How well do first-principles methods describe karrooite (MgTi2O5) (Cmcm)?

Band gap: calculated: LDA+U 3.24 eV; B3LYP 4.75 eV; PBE0 5.30 eV; PBEsol+U 3.33 eV; evGW0 5.40 eV; DFT (LDA) 2.75 eV; r²SCAN0, on the r²SCAN structure 5.56 eV; AM05 2.83 eV; DFT-r2SCAN 3.26 eV; mBEEF 3.33 eV; r²SCAN+rVV10 3.27 eV; PBE+D3 2.86 eV; DFT-HSE06 4.48 eV; mTASK, on the r²SCAN structure 3.92 eV | lab: 3.6 eV (298 K); 3.4 eV (pseudobrookite)
Bulk modulus: calculated: PET-OMat, Reuss's bound at 300 K, on a structure that the potential relaxed and DFT didn't 152 GPa; vdW-DF3-opt2 169 GPa; DFT-PBEsol 172 GPa; the RPA on the bulk modulus (on r²SCAN's orbitals) 181 GPa; PBE0 183 GPa; DFT-r2SCAN 178 GPa; DFT-HSE06 182.2 GPa; rVV10 162 GPa; r²SCAN+U 177 GPa; revTPSS 168 GPa; DFT-PBE 161 GPa; DFT (LDA) 185 GPa; SCAN 180 GPa; LAK 177 GPa | lab: 167 GPa (single crystal, high-pressure single-crystal X-ray diffraction to 8 GPa); 165 GPa (karrooite (pseudobrookite type), ordered cations, K' fixed at 4, high-pressure X-ray diffraction); 158 GPa (karrooite (pseudobrookite type), disordered cations, K' fixed at 4, high-pressure X-ray diffraction)
Highest zone-center phonon (calculated without LO-TO splitting): calculated: rigid-ion Morse (force field) 857.2 cm⁻¹; SevenNet-l3i5 (machine-learned potential) 752.3 cm⁻¹; DFT-r2SCAN 790.2 cm⁻¹; DFT-PBEsol 775.9 cm⁻¹ | lab: 784 cm⁻¹ (at room temperature, by Raman spectroscopy, on a powder)
Young's modulus: calculated: DFT (LDA) 205 GPa; DFT-PBEsol 195 GPa; DFT-HSE06 213 GPa; revTPSS 194 GPa; B3LYP 207 GPa; BEEF-vdW 186 GPa; DFT-r2SCAN 207 GPa; rVV10 187 GPa; optB86b-vdW 192 GPa; PBE0 214 GPa; vdW-DF2 181 GPa; rev-vdW-DF2 192 GPa; DFT-PBE 187 GPa; RPBE 177 GPa | lab: 250 GPa (298 K)
Thermal expansion at 300 K: calculated: DFT-r2SCAN 7 10⁻⁶/K; r²SCAN, quasi-harmonic to first order 7.2 10⁻⁶/K | lab: 8.22 10⁻⁶/K (298 to 773 K); 10 10⁻⁶/K (polycrystal, 99.9% dense, 323 to 1273 K, thermomechanical analysis); 10.2 10⁻⁶/K (pseudobrookite, 298 to 873 K, in situ neutron powder diffraction)
Density: calculated: DFT-r2SCAN 3.66 g/cm³; r²SCAN+rVV10 3.68 g/cm³; DFT-PBEsol 3.671 g/cm³; DFT-HSE06 3.68 g/cm³; r²SCAN+U 3.64 g/cm³; HSE06+D3 3.77 g/cm³; r²SCANh 3.69 g/cm³; DFT (LDA) 3.771 g/cm³; DFT-PBE 3.565 g/cm³ | lab: 3.66 g/cm³; 3.58 g/cm³
Volume: calculated: DFT-PBE 11.65 Å³/atom; DFT (LDA) 11.01 Å³/atom; PET-OMat-S+D3(BJ) (machine-learned potential) 11.46 Å³/atom; DFT-HSE06 11.27 Å³/atom; N12 11.14 Å³/atom; SevenNet-l3i5+D3(BJ) (machine-learned potential) 11.46 Å³/atom; PBE0 11.27 Å³/atom; RPBE 11.95 Å³/atom; vdW-DF3-opt2 11.41 Å³/atom; r²SCAN+D3(BJ)-ATM 11.27 Å³/atom; DFT-PBEsol 11.31 Å³/atom; DFT-r2SCAN 11.35 Å³/atom; SG4 11.3 Å³/atom; PBE+D3 11.41 Å³/atom | lab: 11.37 Å³/atom (diffraction)